DFT results

Formula; Space group; System; experiment; Method; Remark; Result
trigonal CNNb2Ti2; P3m1, trigonal; -; -; PET-OMAD-S (machine-learned potential); -; V/N 13.1 Å3/atom
orthorhombic Co5Ta; Cmmm, orthorhombic; no spin; -; GAM; -; density of states within about 0.4 eV of the Fermi energy 1.736 states/eV per atom
hexagonal CaHPZn; P63mc, hexagonal; -; -; MACE-MPA-0 (machine-learned potential); -; V/N 16.8 Å3/atom
orthorhombic CoCu3Ni; Imm2, orthorhombic; at 5 GPa; -; SevenNet-0 (machine-learned potential); -; V/N 11.1 Å3/atom
tetragonal AgInIrMg; P-42m, tetragonal; -; -; MACE-MPA-0 (machine-learned potential); -; V/N 17.4 Å3/atom
monoclinic AsFO; Cc, monoclinic; at 4 GPa; -; DD-RSH-CAM; -; computed minimum direct band gap 7.133 eV
RuFe2ZnC; P4/mmm; at 10 GPa; -; TM; -; V/N 10.9 Å3/atom
monoclinic ordered Ga0.6Al0.4As0.8Sb0.2; Cm, monoclinic; -; -; PET-OMat-S (machine-learned potential); without LO-TO splitting; maximum zone-center phonon frequency (no LO-TO splitting) 345 1/cm
Au2CuSbS4; I-42m; -; -; rMS-RPBEl; doubtful: it includes the strain energy of another functional's geometry; E_form 0.14 eV/atom
trigonal IInO6Pb; P312, trigonal; -; -; r2SCAN+rVV10; -; effective mass of electrons 0.51 m₀
tetragonal AgAl3Mg4; P4/mmm, tetragonal; -; -; HSEsol+SOC; -; computed bandgap energy 0.00 eV
triclinic silver dimolybdate; -; +1% biaxial strain in the (100) plane; -; PBEsol; doubtful; hole effective mass mh* harmonically averaged over directions 1.890 m₀
rhombohedral Bi2Ge3Se2Te4; R3m, rhombohedral; -; -; rev-vdW-DF2; -; computed bandgap energy 0.00 eV
tetragonal AlGe2Pt7; I4/mmm, tetragonal; -; -; PET-OMat-S (machine-learned potential); -; bulk modulus K 187 GPa
monoclinic AlBiS2; P2/c, monoclinic; -; -; OFR2; -; density of states within about 0.2 eV of the Fermi energy 0.115 states/eV per atom
tetragonal Cu2LiMg3; P4/mmm, tetragonal; on the lattice of Mg3LiAg2; -; r2SCAN; -; density of states within about 0.2 eV of the Fermi energy 0.338 states/eV per atom
hexagonal B6ScTi2; P6/mmm, hexagonal; -; -; PBEsol; -; E_form -1.05 eV/atom
tetragonal BeO (beryllia); P42/mnm, tetragonal; -0.5% biaxial strain in the (001) plane; unstrained BeO (P63mc): band gap = 10.5 eV; LDA; -; computed bandgap energy 7.26 eV
SbTeSe3; P21/m; -; -; OFR2; doubtful: it includes the strain energy of another functional's geometry; E_form -0.05 eV/atom
monoclinic C6H4BCl3N2Se; C2/m, monoclinic; at 6 GPa; -; HISS; -; computed bandgap energy 1.94 eV
rhombohedral Hf2PtS6; R-3, rhombohedral; on the lattice of Hf2PtSe6; -; r2SCAN+D3(BJ); -; bulk modulus K 15 GPa
WB2; R-3m; -; WB2 (P6/mmm): volume = 8.03 Å³/atom (diffraction); rMS-RPBEl; -; V/N 9.2 Å3/atom
monoclinic HgPbSe6Sn4; P2/m, monoclinic; +3% biaxial strain in the (010) plane, other dimensions held; -; v2-sregTM; -; density of states within about 0.4 eV of the Fermi energy 0.187 states/eV per atom
tetragonal FeMo4; I4/m, tetragonal; -; -; PBEsol; -; E_form 0.12 eV/atom